compound & symmetry & case & measured & functional & remark & result \\
\hline
trigonal TaTi$_5$C$_4$Si$_2$ & P$\bar{3}$m1 & - & - & LDA & - & cell length a 3.041 Å; c 17.55 Å; theoretical density 6.195 g cm⁻³; average nearest-neighbour interatomic distance 2.187 Å \\
germanium(II) selenide (GeSe) & - & 2D sheet & - & CHGNet 0.3.0 (machine-learned potential) & - & minimum optical phonon frequency ω$_{min}$ at the Γ point (imaginary modes negative) 42.66 cm^-1 \\
PbSnSeTe & R3m & -3.6% biaxial strain in the (0001) plane, other dimensions held & - & LDA & - & E$_{strained}$ − E$_{unstrained}$ 30.61 meV atom⁻¹; average in-plane stress (tensile positive) -5.095 GPa \\
RuO2 & P42/mnm & at 4.5 GPa & RuO2 (P42/mnm) at ambient pressure: volume = 10.45 Å³/atom (diffraction) & r²SCAN & - & atomic volume 10.3 A^3/atom \\
FeSi-type RuSi & P213 & -1.5% biaxial strain in the (001) plane & - & CHGNet 0.3.0 (machine-learned potential) & - & E$_{strained}$ − E$_{unstrained}$ -1.960 meV atom⁻¹; average in-plane stress (tensile positive) 0.816 GPa \\
rhombohedral nickel monoaluminide (NiAl) & R$\bar{3}$m & +1.6% strain along the [1$\bar{1}$00] axis, no transverse cell relaxation & - & PBEsol & - & average nearest-neighbour interatomic distance 2.485 Å; minimum first-shell distance around Al 2.485 Å; maximum distance from Al to its first-shell neighbors 2.733 Å \\
monoclinic W$_4$S$_5$Se$_3$ & Cm & Cm ordering, 45% unlike pairs & - & LDA & doubtful: it includes the strain energy of another functional's geometry & heat of formation -0.87 eV/atom \\
tetragonal Pb$_2$SnTiO$_6$ & P4/mmm & - & - & PBE & - & harmonic mean of the directional hole effective masses 0.482 m0 \\